First-principles data

[r2SCAN+U] Ru2VO4F2 in Pmn21: highest magnetic moment on any atom = 1.38 μ_B, net magnetization = 0.00 T, abs((N_↑ − N_↓)/(N_↑ + N_↓)) at E_F = 0.00 %
[r2SCAN] K3Ta2TcO8F in Cmmm, no. 65: highest magnetic moment on any atom = 1.29 μ_B, net magnetization = 0.00 T, energy of the lowest non-ferromagnetic order relative to the ferromagnetic state = -439 meV per magnetic atom
[r2SCAN] CoPb in P63/mmc, no. 194 (remark: the magnetic order is undecided): highest magnetic moment on any atom = 1.45 μ_B, net magnetization = 0.00 T, abs((N_↑ − N_↓)/(N_↑ + N_↓)) at E_F = 0.00 %, energy of the lowest non-ferromagnetic order relative to the ferromagnetic state = -2 meV per magnetic atom
[r2SCAN] BaFe2GeSe6 in P4/ncc: highest magnetic moment on any atom = 3.48 μ_B, net magnetization = 0.00 T, energy of the lowest non-ferromagnetic order relative to the ferromagnetic state = -316 meV per magnetic atom
[r2SCAN+rVV10] Ti2SeS2 in P21, no. 4 (remark: the magnetic order is undecided): highest magnetic moment on any atom = 0.32 μ_B, net magnetization = 0.00 T, abs((N_↑ − N_↓)/(N_↑ + N_↓)) at E_F = 0.00 %, energy of the lowest non-ferromagnetic order relative to the ferromagnetic state = -2 meV per magnetic atom
[r2SCAN] Ca2CoFe2N3 in Fddd (remark: the magnetic order is undecided): highest magnetic moment on any atom = 2.50 μ_B, net magnetization = 0.21 T, abs((N_↑ − N_↓)/(N_↑ + N_↓)) at E_F = 100 %, energy of the lowest non-ferromagnetic order relative to the ferromagnetic state = -244 meV per magnetic atom
[r2SCAN] BaFeTe3 in P-1, no. 2: highest magnetic moment on any atom = 3.14 μ_B, net magnetization = 0.00 T, energy of the lowest non-ferromagnetic order relative to the ferromagnetic state = -91 meV per magnetic atom
[r2SCAN+rVV10] LaNbF7 in P-1 (remark: the magnetic order is undecided): highest magnetic moment on any atom = 0.47 μ_B, net magnetization = 0.00 T, energy of the lowest non-ferromagnetic order relative to the ferromagnetic state = -1 meV per magnetic atom
[r2SCAN+rVV10] Y2ZnNiSe5 in P-4m2, no. 115: highest magnetic moment on any atom = 1.02 μ_B, net magnetization = 0.00 T, abs((N_↑ − N_↓)/(N_↑ + N_↓)) at E_F = 0.00 %
[r2SCAN+U] Fe2O(PO4) in I41md, no. 109: highest magnetic moment on any atom = 3.79 μ_B, net magnetization = 0.00 T, energy of the lowest non-ferromagnetic order relative to the ferromagnetic state = -53 meV per magnetic atom [expt.: Fe2O(PO4) (Pnma): ordered moment = 4.22 μB (for Fe, the larger of two iron sites, at 12.1 K)]
[r2SCAN] RuSb2O6 in P42/mnm, no. 136 (remark: the magnetic order is undecided): highest magnetic moment on any atom = 0.14 μ_B, net magnetization = 0.02 T, abs((N_↑ − N_↓)/(N_↑ + N_↓)) at E_F = 86 %
[r2SCAN+rVV10] V2Au3P3 in P-62m, no. 189 (remark: the magnetic order is undecided): highest magnetic moment on any atom = 1.81 μ_B, net magnetization = 0.00 T, abs((N_↑ − N_↓)/(N_↑ + N_↓)) at E_F = 0.00 %, energy of the lowest non-ferromagnetic order relative to the ferromagnetic state = -2 meV per magnetic atom
[r2SCAN] Nb3VN4 in P63/mmc, no. 194 (remark: the magnetic order is undecided): highest magnetic moment on any atom = 1.41 μ_B, net magnetization = 0.00 T, abs((N_↑ − N_↓)/(N_↑ + N_↓)) at E_F = 0.00 %
[r2SCAN+rVV10] Au2(O2)F6 in C2221, no. 20 (remark: the magnetic order is undecided): highest magnetic moment on any atom = 0.59 μ_B, net magnetization = 0.05 T, energy of the lowest non-ferromagnetic order relative to the ferromagnetic state = -1 meV per magnetic atom
[r2SCAN] NaTiHg in Pbcm, no. 57: highest magnetic moment on any atom = 0.83 μ_B, net magnetization = 0.00 T, abs((N_↑ − N_↓)/(N_↑ + N_↓)) at E_F = 0.00 %, energy of the lowest non-ferromagnetic order relative to the ferromagnetic state = -13 meV per magnetic atom
[r2SCAN] CaAl2TaS6 in P63/mcm, no. 193: highest magnetic moment on any atom = 0.49 μ_B, net magnetization = 0.05 T, abs((N_↑ − N_↓)/(N_↑ + N_↓)) at E_F = 100 %, energy of the lowest non-ferromagnetic order relative to the ferromagnetic state = 16 meV per magnetic atom
[r2SCAN] FeNi4Sn4 in P63/mmc, no. 194: highest magnetic moment on any atom = 2.24 μ_B, net magnetization = 0.00 T, abs((N_↑ − N_↓)/(N_↑ + N_↓)) at E_F = 0.00 %, energy of the lowest non-ferromagnetic order relative to the ferromagnetic state = -119 meV per magnetic atom
[r2SCAN+U] Sr2CrOsO6 in C2/m, no. 12: highest magnetic moment on any atom = 2.25 μ_B, net magnetization = 0.00 T, energy of the lowest non-ferromagnetic order relative to the ferromagnetic state = -221 meV per magnetic atom [expt.: Sr2CrOsO6 (R-3): ordered moment = 2.03 μB (for Cr, 2 K, neutron powder diffraction), saturation moment per atom = 0.022 μB (polycrystal, 4.5 K, vibrating-sample magnetometry up to 35 T)]
[r2SCAN+U] Mo2NF3 in Amm2: highest magnetic moment on any atom = 1.55 μ_B, net magnetization = 0.00 T
[r2SCAN] Co6NiPd in Fm-3m, no. 225: highest magnetic moment on any atom = 2.04 μ_B, net magnetization = 1.59 T, abs((N_↑ − N_↓)/(N_↑ + N_↓)) at E_F = 65 %, energy of the lowest non-ferromagnetic order relative to the ferromagnetic state = 172 meV per magnetic atom
[r2SCAN+rVV10] Sc2V3Sb4 in P21/m (remark: the magnetic order is undecided): highest magnetic moment on any atom = 2.34 μ_B, net magnetization = 0.08 T, abs((N_↑ − N_↓)/(N_↑ + N_↓)) at E_F = 8 %
[r2SCAN] CaVO2 in R-3m, no. 166: highest magnetic moment on any atom = 2.12 μ_B, net magnetization = 0.00 T, energy of the lowest non-ferromagnetic order relative to the ferromagnetic state = -176 meV per magnetic atom
[r2SCAN+rVV10] Ag2CoGe2Te5 in Pca21 (remark: the magnetic order is undecided): highest magnetic moment on any atom = 1.19 μ_B, net magnetization = 0.05 T, abs((N_↑ − N_↓)/(N_↑ + N_↓)) at E_F = 48 %, energy of the lowest non-ferromagnetic order relative to the ferromagnetic state = 0.0 meV per magnetic atom
[r2SCAN] SrIr2O5 in Pmma, no. 51 (remark: the magnetic order is undecided): highest magnetic moment on any atom = 0.32 μ_B, net magnetization = 0.00 T, abs((N_↑ − N_↓)/(N_↑ + N_↓)) at E_F = 0.00 %, energy of the lowest non-ferromagnetic order relative to the ferromagnetic state = -0.5 meV per magnetic atom
[r2SCAN+rVV10] YSnVS5 in P21/m, no. 11: highest magnetic moment on any atom = 1.73 μ_B, abs((N_↑ − N_↓)/(N_↑ + N_↓)) at E_F = 0.00 %, energy of the lowest non-ferromagnetic order relative to the ferromagnetic state = -15 meV per magnetic atom
[r2SCAN+rVV10] NiAu4S3 in Pm, no. 6: highest magnetic moment on any atom = 1.23 μ_B, net magnetization = 0.00 T, abs((N_↑ − N_↓)/(N_↑ + N_↓)) at E_F = 0.00 %, energy of the lowest non-ferromagnetic order relative to the ferromagnetic state = -87 meV per magnetic atom
[r2SCAN] Fe2Co4GaSi in P4/mmm: highest magnetic moment on any atom = 3.04 μ_B, net magnetization = 1.44 T, abs((N_↑ − N_↓)/(N_↑ + N_↓)) at E_F = 100 %, energy of the lowest non-ferromagnetic order relative to the ferromagnetic state = 303 meV per magnetic atom
[r2SCAN] Hf3FeCo2N in F-43m, no. 216: highest magnetic moment on any atom = 2.64 μ_B, net magnetization = 0.57 T, abs((N_↑ − N_↓)/(N_↑ + N_↓)) at E_F = 6 %, energy of the lowest non-ferromagnetic order relative to the ferromagnetic state = 58 meV per magnetic atom
[r2SCAN] NbCrPt5 in Amm2, no. 38: highest magnetic moment on any atom = 3.05 μ_B, net magnetization = 0.02 T, abs((N_↑ − N_↓)/(N_↑ + N_↓)) at E_F = 11 %, energy of the lowest non-ferromagnetic order relative to the ferromagnetic state = -356 meV per magnetic atom
[r2SCAN] Cr5C3 in R-3m: highest magnetic moment on any atom = 1.98 μ_B, net magnetization = 0.00 T, abs((N_↑ − N_↓)/(N_↑ + N_↓)) at E_F = 0.00 %
[r2SCAN] ScMgCrH6 in F-43m, no. 216: highest magnetic moment on any atom = 0.71 μ_B, net magnetization = 0.17 T, abs((N_↑ − N_↓)/(N_↑ + N_↓)) at E_F = 100 %, energy of the lowest non-ferromagnetic order relative to the ferromagnetic state = 17 meV per magnetic atom
[r2SCAN+U] CaFe2O3 in Pmmn, no. 59: highest magnetic moment on any atom = 3.32 μ_B, net magnetization = 0.00 T, energy of the lowest non-ferromagnetic order relative to the ferromagnetic state = -71 meV per magnetic atom